## AgCuCl$_2$ [P3m1]
HSE results
computed minimum direct band gap: 2.046 eV

## InGaN$_2$(11-20) [P3m1], 8.4 Å thin film
HSE06@PBE results
computed minimum direct band gap: 1.705 eV
experiment: In0.5Ga0.5N (alloy, wurtzite, P63mc): band gap = 1.75 eV (film, 295 K, optical absorption)

## MgTe, (10-10)-oriented film, around 12 angstroms thick, outermost tellurium swapped out for sulfur
PBE+D3(BJ) results
computed minimum direct band gap: 2.361 eV

## 3C-SiC [F-43m], (110) surface, 6.2 Å film, hydrogen-capped
HSE06@PBE results
computed minimum direct band gap: 3.446 eV
experiment: bulk SiC (3C, F-43m): smallest direct gap = 6.0 eV (298 K)

## Li5AlO4 [Pmmn], (010) surface, 9.6 Å film
PBE0@PBE results
computed minimum direct band gap: 5.363 eV

## PbBr$_2$ [P-3m1]
PBE0@PBE results
computed minimum direct band gap: 4.068 eV
experiment: PbBr2 (Pnma): optical gap = 3.97 eV (8 K, polarized reflectance)

## ilmenite-type MgSnO$_3$(0001) [R-3], 18.8 Å thin film
SCAN results
computed minimum direct band gap: 3.589 eV

## Ge$_2$STe(010) [Cm], 11.9 Å thin film
optB86b-vdW results
computed minimum direct band gap: 0.827 eV

## CsTlP2S6 [Imm2]
GGA-PBE results
computed minimum direct band gap: 1.582 eV

## LaBiOSe$_2$(101) [P4/nmm], 7.9 Å thin film
GGA-PBEsol results
remark: doubtful: the gap is so narrow that the bands may be crossed or inverted
computed minimum direct band gap: 0.039 eV

## CdTeMoO$_6$ [P-42$_1$m], two-dimensional (2D) nanosheet, 1-layer-thick film
GGA-PBE results
computed minimum direct band gap: 3.398 eV
experiment: bulk CdTeMoO6 (tetragonal, P-421m): band gap = 3.59 eV

## Na$_3$In$_2$CoO$_6$(010) [C2/m], 14.1 Å thin film
HSE results
computed minimum direct band gap: 2.957 eV

## Sc$_3$InN$_4$(11-20) [R-3m], 8.0 Å thin film
PBE0 results
computed minimum direct band gap: 2.184 eV

## HfTiO4 [P2/c], (010) surface, 11.2 Å film
HSE results
computed minimum direct band gap: 4.940 eV

## SnPb$_2$S$_3$(110) [I4/mmm], 6.0 Å thin film
HSE06@PBE results
computed minimum direct band gap: 1.994 eV

## SnO$_2$ [P3$_2$21]
HSE06@PBE results
computed minimum direct band gap: 3.299 eV
experiment: SnO2 (rutile, P42/mnm): band gap = 3.8 eV (powder, UV-vis-NIR diffuse reflectance)

## Mg2AsCl [R3m], (11-20) surface, 10.9 Å film
HSE results
computed minimum direct band gap: 1.444 eV

## InSb(110), 14.1 Å thin film
PBE+D3 results
computed minimum direct band gap: 0.406 eV
experiment: bulk InSb (sphalerite, F-43m): band gap = 0.17 eV (300 K, direct)

## GeSc$_2$Te$_4$(100) [I-4m2], 5.9 Å thin film
GGA-PBEsol results
computed minimum direct band gap: 1.146 eV

## CdZnSeTe [R3m]
r²SCAN results
computed minimum direct band gap: 1.092 eV

## K$_3$Na$_2$Cl$_5$(010) [Immm], 6.1 Å thin film
DFT-LDA results
computed minimum direct band gap: 4.824 eV

## GeSi$_2$(010) [Imma], slab thickness 5.8 Å, H-passivated
HSE06@PBE results
computed minimum direct band gap: 2.012 eV

## In$_2$PSb(11-20) [P3m1], 4.4 Å thin film
HSE06+D3(BJ) results
computed minimum direct band gap: 2.285 eV

## SiO2 [Pna21]
r²SCAN results
computed minimum direct band gap: 6.458 eV
experiment: SiO2 (P42/mnm): optical gap = 8.75 eV (single crystal, 290 K, optical absorption threshold)